Calculated properties

Crystal, Space group, System, Functional, Remark, Result, lab value
calcium fluoride, Fm3̄m, "ε_biax = -3% in the (001) plane, all other strains zero", PBE+D3(BJ), -, hole eff. mass (directional harmonic avg.) 1.850 mₑ; strain energy 18.37 meV/atom; average in-plane stress (σxx + σyy)/2 (tensile > 0) -7.010 GPa, -
Fe-Ag compound FeAg, P4/mmm, -, EAM (force field), doubtful: the cell and its end members may not have kept one structure, mixing energy relative to Ag and Fe in the Fm3̄m structure -6.801 meV/atom, -
TaWC, P3m1, -, r2SCAN, -, formation energy from the elements -0.40 eV/atom, -
L10 AuCu, P4/mmm, at 9 GPa, PBEsol, -, lattice parameter along the a axis 2.787 angstrom; lattice parameter c 3.495 angstrom; crystal density 15.94 g cm⁻³; nearest-neighbor distance averaged over all atoms 2.634 angstrom; minimum distance from Au to its nearest neighbors 2.634 angstrom; longest center-to-vertex distance in the Au coordination polyhedron 2.787 angstrom, "AuCu (tetra-auricupride, P4/mmm) at ambient pressure: density 15.03 g/cm³; AuCu (P4/mmm) at ambient pressure: a = 2.8, c = 3.67 Å (X-ray diffraction)"
Ta-W-Mo-Ir compound TaWMoIr, F4̄3m, -, PBEsol, -, mean density of states in a window of roughly ±0.2 eV centred on EF 1.014 states/eV per atom; average Fermi velocity 3.664 10⁵ m/s; shear modulus (VRH average) 90.13 GPa; isotropic Young's modulus in the Voigt–Reuss–Hill (VRH) scheme 245.4 GPa; elastic tensor component C11 364.8 GPa; elastic tensor component C12 259.4 GPa, -
fluorite-type lutetium dihydride, -, -, PBEsol, -, mean density of states in a window of roughly ±0.2 eV centred on EF 0.192 states/eV per atom; average Fermi velocity 7.201 10⁵ m/s; unscreened plasma energy averaged over polarisation directions 5.135 eV; orientation-averaged ρλ product 13.73 10⁻¹⁶ Ω m², -
bcc rubidium, -, -, WC, -, B0 7 GPa, bulk modulus 2.5 GPa (bcc)
body-centered tetragonal indium, -, -, PBEsol, -, crystal density 7.449 g cm⁻³; nearest-neighbor distance averaged over all atoms 3.277 angstrom, "density 7.31 g/cm³ (face-centred tetragonal, 293 K)"
delafossite copper aluminum oxide, R3̄m, under biaxial strain of +1% in the (0001) plane, PBEsol, doubtful, strain along the (0001) plane normal -0.341 %, -
CdZnSeTe, P3m1, -, PET-OMAD-S (machine-learned potential), -, B0 47 GPa, -
zirconium molybdenum aluminum nitride (Zr₃MoAl₂N₂), P3m1, -, PBEsol, -, formation energy from the elements -0.97 eV/atom, -
CuAu-type BiLi, -, -, r2SCAN, -, calculated electronic band gap 0.00 eV, "band gap 0 eV (a metal, no gap)"